Calculated properties

With LDA, we obtain for baddeleyite-type TaNO a calculated widest gap in the density of states around E_F of 1.845 eV and a calculated ε(lowest unoccupied) − ε(highest occupied) of 1.845 eV. As measured, it has a band gap of 2.4 eV (powder, metal-loaded photocatalyst).

Calculations on Zn6InGa8 [No. 148] with HSE yield a calculated band gap of 0.00 eV.

With GGA-PBEsol, we obtain for Ta4NbV3C4 [No. 156] a calculated ε(lowest unoccupied) − ε(highest occupied) of 0.000 eV.

Calculations on the Se_Cl defect in K4HClBr2 [No. 10] (on 1 of 4 sublattice sites) with r²SCAN+D4 yield a calculated widest gap in the density of states around E_F of 3.984 eV and a calculated ε(lowest unoccupied) − ε(highest occupied) of 0.247 eV.

With r²SCAN, we obtain for a two-dimensional (2D) nanosheet of NbSn3S8 (remark: doubtful: the k-points may have missed a band edge, or a crossing of bands) a CBM depth below vacuum of 5.77 eV.

With TM, we obtain for the neutral V_Ir defect in IrIn3 [No. 63] (24-site supercell, μ_In at the In-rich limit) (remark: doubtful: it includes the strain energy of another functional's geometry) a defect formation energy of 0.38 eV.

With BEEF-vdW, we obtain for Ga4P2SbAs [No. 6] a compression modulus of 59 GPa.

Calculations on the (110) face of Au2GaSb [No. 122] (slab thickness = 9.6 Å) with HSE (remark: doubtful: the cell's symmetry or starting geometry may have kept it from a lower structure) yield a work function Φ of 4.71 eV.

With r²SCAN, we obtain for HfZr5Sn2Ge [Amm2] a ρ of 7.958 g/cc, an average nearest-neighbor distance ⟨d_NN⟩ of 2.865 angstrom, an a-axis lattice constant of 3.859 angstrom, a b of 13.32 angstrom, a lattice parameter c of 7.673 angstrom and an average distance d_avg from Hf to the 11 nearest atoms of 3.119 angstrom.

With GGA-PBEsol, we obtain for Fe2Co3Cu3 [P-4m2] an a-axis lattice constant of 3.556 angstrom and a lattice parameter c of 6.930 angstrom.

Calculations on Cs3RbIr2Cl2Br10 [No. 25] with r²SCAN yield an electronic DOS in a window of about ±0.4 eV centered on the Fermi energy of 0.535 states/eV per atom, a spin polarization near E_F of -52.32 %, a highest spin moment of any atom of 0.634 μ_B and a formation energy referenced to the I4mm phases of Cs2IrClBr5 and Rb2IrClBr5 of -0.238 meV per atom.

Calculations on Au substituting for Ir in V6IrNi [Pm-3] (1 in 4) with LDA (remark: doubtful: it includes the strain energy of another functional's geometry) yield a substitutional energy of 1.80 eV.

With GGA-PBEsol, we obtain for a neutral Fe-on-P antisite (9-fold site) in ZrFe6P4 [P-6m2] (33-atom cell) an electronic DOS in a window of about ±0.4 eV centered on the Fermi energy of 0.737 states/eV per atom.

Calculations on the (11-20) face of SrTiSn3 [No. 194] (slab thickness = 13.8 Å) with vdW-DF-cx yield a work function Φ of 3.97 eV.

Calculations on the Cu_Zn defect (6-fold site) in MgZn3Sn2O8 [No. 44] (on 1 of 6 sublattice sites) with r²SCAN yield a net spin magnetization integrated over the cell of 1 μ_B and a highest spin moment of any atom of 0.690 μ_B.

Calculations on the (100) face of FePt [No. 12] (slab thickness = 4.3 Å) with GGA-PBEsol yield a work function Φ of 5.20 eV.

With GGA-PBEsol, we obtain for Rb4SeTe [No. 166] (remark: without LO-TO splitting) a highest optical phonon frequency at Γ of 102 cm-1.

With HSE, we obtain for ilmenite-type CaSnO3 an a-axis lattice constant of 5.501 angstrom and a lattice parameter c of 15.36 angstrom. Experimentally, it has a = 5.487, c = 15.287 Å (diffraction).

Calculations on W3TaMo2Al2 [No. 25] with r²SCAN yield a volume of 15.6 Å³/atom.

Calculations on a (10-11) slab of MgZr2 (roughly 14 Å in thickness, outermost Mg sites occupied by In) with LDA yield a work function Φ of 4.13 eV.

With LDA, we obtain for MgZn2HgSe2Te2 [No. 6] (remark: doubtful: it includes the strain energy of another functional's geometry) an enthalpy of formation of -0.53 eV/atom.

Calculations on the (11-20) surface of Ba2CuZn [R3m] (4.5 Å film) with HSE yield an electronic DOS in a window of about ±0.2 eV centered on the Fermi energy of 0.741 states/eV per atom.

With GGA-PBEsol, we obtain for the Zn_Mg defect (site 1 of 2) in Mg3Pt12Ag [No. 123] (on 1 of 6 sublattice sites) a substitutional energy of 0.99 eV.

With r²SCAN, we obtain for Ta6Mo [No. 139] an electronic DOS in a window of about ±0.2 eV centered on the Fermi energy of 1.168 states/eV per atom.